Calculated properties

Formula; Space group; Case; measured; Functional; Result
monoclinic N12 Na2 Zn1; #12; -; -; DFT (r2SCAN); "theoretical density 2.16 g/cm³; E_compound − E_competing phases 221 meV/atom; cohesive energy 3.93 eV per atom"
BiCl3; P63/m; no spin; BiCl3 (phase not stated): formation enthalpy -379.1 kJ/mol (298 K); r2SCAN+rVV10; enthalpy of formation -1.21 eV per atom
trigonal In3 S2 Te1 Tl3; #157; -; -; DFT (r2SCAN); electronic dielectric constant 18.97
tetragonal F5 Sb1 Tl2; #107; -; -; vdW-DF-cx; theoretical density 6.48 g/cm³
cubic Na3 O3 Sb1; #217; -; -; DFT (r2SCAN); "maximum eigenvalue of the hole effective-mass tensor 6.62 m0; separation ΔE between the top valence band and the next lower band at the hole band edge 0.00 eV; minimum CB to CB+1 separation ΔE_min around the CBM 0.00 eV; minimum VB1–VB2 splitting over states near the VBM 0.00 eV; magnitude of the exchange splitting of the conduction band edge 0.00 eV; energy separation between the VBM and the opposite-spin valence band edge 0.00 eV"
hexagonal Ga2 Yb1; #194; -; volume 20.60 Å³/atom (293 K, diffraction); DFT (r2SCAN); average volume per atom 20.1 Å3/atom
rhombohedral Be1 H1 Li2 Sb1; #160; -; -; a calculation of effective masses (r2SCAN on HSE06's structure, without spin-orbit coupling); "hole effective mass in the lightest direction 0.31 m0; maximum eigenvalue of the hole effective-mass tensor 1.95 m0; separation ΔE between the top valence band and the next lower band at the hole band edge 0.06 eV; minimum CB to CB+1 separation ΔE_min around the CBM 0.85 eV; minimum VB1–VB2 splitting over states near the VBM 0.00 eV"
LuGaF6; Fm-3m; -; -; DFT (r2SCAN); calculated lowest direct bandgap 6.78 eV
K2CuP; Cmcm; -; -; r2SCAN+rVV10; "pressure coefficient of the mean refractive index 22.57 10⁻³ per GPa; maximum stress-optic constant C 99.06 per TPa; highest AO figure of merit for longitudinal acoustic waves 183.4 10⁻¹⁵ s³/kg; highest value of the Brillouin figure n⁷p²/(ρv) 715.7 10⁻⁹ m² s/kg"
AgInGeSe4; I-4; -; -; DFT (r2SCAN); average volume per atom 28.2 Å3/atom
Cs2ZrF6; Fm-3m; -; -; DFT-PBEsol; theoretical density 4.01 g/cm³
HAsO2; Pca21; -; -; r2SCAN+D4; "theoretical density 3.30 g/cm³; E_compound − E_competing phases 26 meV/atom"
orthorhombic Au1 Mg2 Sr1; #63; -; -; DFT (r2SCAN); magnetic moment 0.00 μ_B/atom
CaAl2O4; P21; -; CaAl2O4 (P21/c): density 2.98 g/cm³; DFT (r2SCAN); "theoretical density 2.94 g/cm³; E_compound − E_competing phases 14 meV/atom; cohesive energy 6.26 eV per atom"
arsenopyrite iron sulfarsenide; -; -; -; Slack's formula on r2SCAN's elastic constants; lattice thermal conductivity estimated with the Slack equation at 300 K 46.4 W/(m·K)
B1 rubidium chloride; -; -; formation enthalpy -433 kJ/mol (298 K); r2SCAN+rVV10; enthalpy of formation -2.28 eV per atom
LaPt; Cmcm; -; -; r2SCAN+rVV10; average volume per atom 24.9 Å3/atom
monoclinic Ga2 Ge2 Mg1 O8; #14; -; -; DD-r2SCANH with spin-orbit coupling; calculated band-gap energy 6.80 eV
tetragonal B1 F6 K2 Na1; #119; -; -; DFT (r2SCAN); "theoretical density 2.52 g/cm³; cohesive energy 4.47 eV per atom"
tetragonal Ge1 Hf1 Se1; #129; wavelength: 633, thickness: 10; -; r2SCAN, for the best-conducting or the mean polarisation; lowest plasmon energy for the electric field along the most conductive direction or averaged over directions 20.33 eV
HgZn2S3; Cmc21; -; -; r2SCAN+rVV10; enthalpy of formation -0.71 eV per atom
tetragonal BaCu2S2; -; -; -; DFT-PBE; enthalpy of formation -0.94 eV per atom
NaInSe2; I-42d; -; -; r2SCAN+rVV10; "pressure coefficient of the mean refractive index 38.33 10⁻³ per GPa; highest AO figure of merit for longitudinal acoustic waves 40.01 10⁻¹⁵ s³/kg; highest value of the Brillouin figure n⁷p²/(ρv) 437.2 10⁻⁹ m² s/kg"
cubic Au1 Sr1; #221; -; -; r2SCAN, from the optical spectrum; plasma frequency ωp of the free electrons 6.18 eV